## tetragonal Al8Ga7ScAg16S32 in I-4
r2SCANh results
formation energy: -0.85 eV/atom

## rhombohedral AlInZn3O6 in R3m
DD-RSH-CAM with spin-orbit coupling results
calculated DD-RSH-CAM direct–fundamental gap difference Eg,dir − Eg: 0.00 eV

## orthorhombic PbGeS2 in Pmc2_1
HSE06 results
calculated Eg: 1.57 eV

## hexagonal Hg2Pd3K (0001) surface in P6/mmm
r²SCAN results
ΔE_H* (r2SCAN): -0.81 eV

## monoclinic YPr7Cs24O24 in Cm
r2SCAN0 results
remark: 4f levels left out
calculated Eg: 4.17 eV

## orthorhombic CoB in Pnma, Cl_i center
r²SCAN results
remark: with one B atom pushed out of its site
relaxation volume Ω_rel of an interstitial chlorine atom: 21.8 Å³

## tetragonal Cu2SrO2 in I4_1/amd
r²SCAN results
D_calc: 5.61 g/cm³
energy relative to competing phases: 29 meV atom⁻¹
E_coh: 4.58 eV/atom
experimental value: density = 5.51 g/cm³ (single crystal, direct density measurement)

## monoclinic Pt7Ni5 in C2/m, C_i center
r²SCAN results
C binding energy (one added atom): -1.25 eV
relaxation volume Ω_rel of an interstitial carbon atom: 6.2 Å³
change in total cell magnetisation on addition of one carbon atom: -2.97 μ_B

## cubic TiSiO4 in F-43m, Li_i center
r²SCAN results
Li binding energy (one added atom): 0.62 eV
insertion voltage V_ins (one Li atom added): 0.62 V
relaxation volume Ω_rel of an interstitial lithium atom: -106.1 Å³
change in total cell magnetisation on addition of one lithium atom: 1 μ_B

## hexagonal SrLiP in P6_3/mmc
DD-r2SCANH with spin-orbit coupling results
calculated Eg: 2.42 eV

## tetragonal AlIn7As8S32 in I-4
HSEsol results
calculated electronic band gap Eg with SOC included: 2.91 eV
D_calc: 3.38 g/cm³
energy relative to competing phases: 77 meV atom⁻¹

## orthorhombic ordered Hf1.5Zr0.5N in Amm2
r²SCAN results
volume per atom: 15.6 Å³ per atom

## monoclinic CdCu2SiTeSe3 in Cm
r2SCAN+rVV10 results
lowest formation energy of an AB + BA antisite defect pair: 0.34 eV

## hexagonal Ni12Nd2P7 in P-6
PBEsol results
volume per atom: 12.3 Å³ per atom

## orthorhombic Pd2La in Pnma, nonmagnetic calculation
r²SCAN results
volume per atom: 21.5 Å³ per atom

## orthorhombic LaBaTe4 (201) surface in Pmma
r²SCAN results
γ_surf: 0.33 J/m^2

## monoclinic Ga2Sr3O6 in P2_1
r2SCAN+rVV10 results
remark: or more
hole effective mass in the heaviest direction: 50 m_0

## tetragonal Al8Fe4Hf in I4/mmm
r²SCAN results
crystal elongation from the Wulff construction: 1.061
flatness of the minimum-surface-energy crystal shape: 1
largest {hkl} Wulff area fraction: 31 %
average surface energy γ_avg of the Wulff particle: 1.96 J/m^2
5 nm particle formation energy: -0.141 eV/atom
sphericity (Wulff construction): 0.96

## MoPd16Si15 in Cm
r²SCAN results
volume per atom: 14.8 Å³ per atom

## orthorhombic HgGeN2 in Pna2_1
HSE06 results
formation energy: 0.36 eV/atom

## triclinic ordered Zr0.75Ti0.25O2 (010) surface in P1
r2SCAN+rVV10 results
semilocal ionisation potential IP = E_vac − EV: 7.95 eV
electron affinity (semilocal DFT): 4.27 eV

## wolframite-type MoMgO4 in P2/c, Ag_i center
r2SCAN, against HSE06's band edges results
depth of the donor charge transition level from the CBM: 1.27 eV
depth of the deepest CTL from the closest band edge: 1.89 eV

## CdSb-type ZnAs
r²SCAN results
bulk elastic modulus: 73 GPa

## hexagonal Al4Hf2C5 in P6_3mc
r²SCAN results
shear elastic modulus: 144 GPa
Young's modulus E: 347 GPa

## tetragonal Al11GaSr8O24Se2 (102) surface in P-4
r²SCAN results
γ_surf: 1.32 J/m^2

## Rb2Ti2O5 in C2/m
r²SCAN results
formation energy: -2.90 eV/atom

## hexagonal Al2Nb3HfC2 in P6_3/mmc
r²SCAN results
D_calc: 7.42 g/cm³
energy relative to competing phases: 46 meV atom⁻¹
E_coh: 6.65 eV/atom
density of states at the Fermi energy: 0.31 per eV per atom

## Ba2YGaTe5 in Cmc21
r²SCAN results
high-frequency dielectric constant ε∞ (r2SCAN): 7.57

## cubic Sc4C3 (100) surface in I-43d
r2SCAN+rVV10 results
electron affinity (semilocal DFT): 2.53 eV
semilocal ionisation potential IP = E_vac − EV: 3.06 eV

## trigonal GaYTeO6 (10-10) surface in P-31c
r²SCAN results
γ_surf: 1.27 J/m^2

## ScSn6Te8 in R-3
r2SCAN+rVV10 results
formation energy: -0.37 eV/atom

## orthorhombic Lu2CaS4 in Pnma
r²SCAN results
volume per atom: 22.7 Å³ per atom
experimental value: volume = 22.62 Å³/atom (diffraction)